Simulation summary

PtPdNb$_2$Ge$_2$ (space group Pmc2$_1$) by GGA-PBEsol -> volume 15.6 Å³/atom
LaGa2 (space group P6/mmm) by r²SCAN -> volume 23.9 Å³/atom [measured: volume 23.72 Å³/atom (293 K, diffraction)]
Mn$_3$VSe$_6$ (space group R$\bar{3}$), +1.6% (0001) biaxial strain by GGA-PBEsol -> volume 18.3 Å³/atom
HgPt$_3$Mg$_4$ (space group P4/mmm) by GGA-PBEsol -> volume 16.3 Å³/atom